First-principles data

BeZn3S3Se (space group R3m, #160)
functional: DFT (PBEsol)
remark: doubtful
mean lattice thermal conductivity at 300 K: 16.53 W/(m K)
lattice thermal conductivity across the c axis at 300 K: 16.05 W/(m K)
mean lattice thermal conductivity at 300 K with a single isotope of each element: 17.47 W/(m K)

TaNb2Rh3 (space group P4/mmm, #123)
functional: DFT (PBEsol)
remark: without LO-TO splitting
highest zone-center phonon frequency: 220 cm-1

TiAgGa (space group Amm2, #38)
functional: HSE03
density of states within about 0.4 eV of the Fermi level: 0.525 states/eV per atom

NiRhAl2 (space group I-4m2, #119)
functional: HSEsol
density of states within about 0.2 eV of the Fermi level: 0.307 states/eV per atom
mean Fermi velocity: 6.877 10⁵ m/s

ordered VSi0.75Ge0.25 (space group R3, #146)
functional: LAK
remark: doubtful: it includes the strain energy of another functional's geometry
formation energy: -0.34 eV/atom

BiInF4 (space group C2/c, #15)
functional: DFT (PBEsol)
hole mass (harmonic mean over directions): 1.071 m_e
shear modulus (Hill average): 10.87 GPa
Young's modulus (Hill average): 25.11 GPa
Poisson's ratio (Hill average): 0.155
longitudinal speed of sound in a polycrystal: 2.182 km/s

Li7TaO6 (space group R3), +2.4% uniaxial strain along [0001]
functional: OFR2
calculated smallest direct gap: 4.736 eV

RbHS (space group R3m), on the lattice of CsHS
functional: HSEsol
calculated band gap: 3.76 eV

Cs2LiInCl6 (space group Fm-3m, #225)
functional: DD-r2SCANH
calculated band gap: 6.01 eV

CsAgH2I4 (space group I422), on the lattice of CsKH2I4
functional: r2SCAN+D4
calculated band gap: 1.36 eV

FeAl (space group Imma, #74), (001) plane strained biaxially by +2%
functional: HSE06 hybrid DFT
remark: doubtful: it relaxed to a cell whose proportions differ from the given one's by over 8%
calculated band gap: 0.00 eV
experiment: unstrained FeAl (Pm-3m): band gap = 0 eV (metallic, no gap)

W2MoSi (space group P4_2/mmc, #131)
functional: LDA (VWN)
density of states within about 0.2 eV of the Fermi level: 0.458 states/eV per atom

ordered Ta0.5Nb0.5Sb (space group Pmm2, #25)
functional: r2SCAN+SOC
volume: 21.2 Å³/atom

CsLiCdSe2 (space group I-4m2, #119)
functional: HSE06 hybrid DFT
remark: doubtful: two programs disagree under PBEsol
highest zone-centre vibration of the computed cell: 325.7 cm⁻¹

AgTl3P2Se2 (space group P-4m2)
functional: DFT (PBEsol)
remark: doubtful: two programs disagree under PBEsol
lattice thermal conductivity along the c axis at 300 K: 2.046 W/(m K)

LiBeAs (space group P6_3mc, #186)
functional: DFT (PBEsol)
elastic Debye temperature: 561.6 K

ordered Mg0.4Cd0.6S0.8Se0.2 (space group Imm2, #44)
functional: MS1
mean electron effective mass: 0.21 m_e

antiperovskite K3AuO
functional: DFT (PBEsol)
formation energy: -0.70 eV/atom

CdZnGeS4 (space group I-4)
functional: DFT-LDA
hole mass (harmonic mean over directions): 0.395 m_e

Al2TeSe4 (space group I4/m, #87), -1% [110] uniaxial strain
functional: DFT-LDA
energy relative to the unstrained cell: 0.333 meV/atom
uniaxial stress, positive in tension: -0.440 GPa

LiBS2 (space group I-42d, #122)
functional: vdW-DF2
elastic Debye temperature: 571.6 K

Co2NiSn2 (space group R3m, #160)
functional: r2SCAN meta-GGA
volume: 14.3 Å³/atom

CdZn4SSe4 (space group R3m)
functional: vdW-DF3-opt1
calculated smallest direct gap: 0.658 eV

Y5Pb2O12 (space group C2/m, #12)
functional: HSE06 hybrid DFT
density of states within about 0.4 eV of the Fermi level: 0.459 states/eV per atom